DFT results

rock-salt BaTe (Fm-3m) by DFT-HSE06 -> calculated direct gap Eg^dir 2.74 eV, calculated band gap with SOC 2.04 eV, theoretical density 5.03 g/cc, decomposition energy ΔEd (compound minus competing phases) -298 meV atom⁻¹; vs experiment: density = 5.13 g/cm³ (298 K)
TaBO4 (I41/amd), ion: H, by: interstitial, directions: 3 by HSE06 (on a learned potential's structures, which DFT didn't relax again where its forces were small, with any size correction from that potential's own relaxations, and in HSE06's lattice) -> 3D migration barrier of interstitial H (HSE06) 0.98 eV
LaBiO2Se (Amm2) by DFT-r2SCAN -> calculated Eg 1.34 eV
La₂SnO(132) (Cmcm) by DFT-r2SCAN -> electron work function 2.76 eV
AgC₄N₃ (Ima2) by r²SCAN+D4 -> net magnetic moment μ 0.00 μB/atom
Lu3Cu3Sb4 (I-43d) by the study of doping limits (r²SCAN, against HSE06's band edges) -> p-type doping limit above the VBM -0.78 eV, n-type Fermi-level limit below EC 0.07 eV
LaGdBi₃₀O₁₆Se₃₂ (Pm) by r²SCAN+rVV10 -> shear elastic modulus 25 GPa, E-modulus 67 GPa
Mg₄MnGe₃O₁₂(0001) (R3̄) by r²SCAN+U -> surface energy σ 1.13 J m⁻²
Ti₂₂Ta₂O₄₉ (Pmm2) by r²SCAN+U -> ΔHf -3.25 eV/atom
Ti2CN (R-3m), (10-14) surface, slab: large by BEEF-vdW, on RPBE's structures -> energy of adsorption Ead of hydrogen at the BEEF-vdW level 0.13 eV
Ba3N (P6322) by DFT-r2SCAN -> theoretical density 4.67 g/cc, decomposition energy ΔEd (compound minus competing phases) 190 meV atom⁻¹, atomization energy per atom 2.99 eV/atom, DOS(EF) 0.68 per eV per atom
CsHf₁₀CoZn₃Bi₄ (P4mm) by DFT-r2SCAN -> shear elastic modulus 26 GPa, E-modulus 68 GPa
Sr7CrTa4V4O24 (P2/c) by r²SCAN+U (remark: the magnetic order is undecided) -> maximum local magnetic moment 3.25 μB, magnetization 0.05 T, FM stabilisation energy against the most favourable competing order -4 meV per magnetic atom
Mn₃(PO₄)₂ (P2₁/c), neutral vacant O site, O-rich conditions by r²SCAN+U -> ΔEf 4.84 eV
Ca₂MnSnO₆(010) (P2₁/c) by r²SCAN+U -> surface energy σ 1.45 J m⁻²
La₃NTe (Pnma) by DFT-PBEsol -> theoretical density 7.23 g/cc, decomposition energy ΔEd (compound minus competing phases) 26 meV atom⁻¹, DOS(EF) 0.63 per eV per atom
SrSnAs₂ (C2/c) by r²SCAN+rVV10 -> net magnetic moment μ 0.00 μB/atom
AgAsSe₂ (P1̄) by DFT-PBEsol -> ΔHf -0.06 eV/atom; vs experiment: AgAsSe2 (phase not stated): formation enthalpy = -54.4 kJ/mol (298 K, EMF)
Mn₂₃V₂O₅₀ (C2/m) by r²SCAN+U+rVV10 -> shear elastic modulus 47 GPa, E-modulus 117 GPa
LaGa₆ (P4/nbm) by DFT-r2SCAN -> average volume per atom 20.3 Å3/atom
YZn2 (P6/mmm), (10-11) surface by DFT-r2SCAN -> electron work function 3.39 eV
K₂CaSnO₄ (Pbcm) by r²SCAN+rVV10 -> net magnetic moment μ 0.00 μB/atom
GdCd₇Zn₈AsTe₇Se₈ (Cm) by r²SCAN+rVV10 -> decomposition energy ΔEd (compound minus competing phases) 75 meV atom⁻¹, atomization energy per atom 2.84 eV/atom
MgSiO₃ (P1̄) by PBE0 -> ΔHf -2.91 eV/atom; vs experiment: MgSiO3 (enstatite, Pbca): formation enthalpy = -1550 kJ/mol (298 K)
Rb₂Pd₂S₃ (Fmmm) by r²SCAN+rVV10 -> bulk modulus B0 31 GPa
Na₂Nb₄O₁₁ (R3̄c) by DFT-HSE06 -> calculated Eg 4.16 eV; vs experiment: Na2Nb4O11 (C2/c): band gap = 3.6 eV (powder)
TiGe₃O₈ (P2₁/c) by DFT-r2SCAN -> ΔHf -2.17 eV/atom
K₂CuBi (Cmcm), neutral vacant Cu site by DFT-r2SCAN -> change in net spin moment caused by a single vacancy 1 μB
Ti₃Pd₂AuBN₂(0001) (P3m1) by DFT-r2SCAN -> surface energy σ 1.01 J m⁻²
ZnTiN₂ (Pmc2₁) by r²SCAN+rVV10 -> bulk modulus B0 171 GPa
Cd9Te7Se2 (F-43m) by r²SCAN+rVV10 -> calculated Eg 0.58 eV
Cu₂HgIn₂S₅(001) (Cm) by DFT-r2SCAN -> surface energy σ 0.46 J m⁻²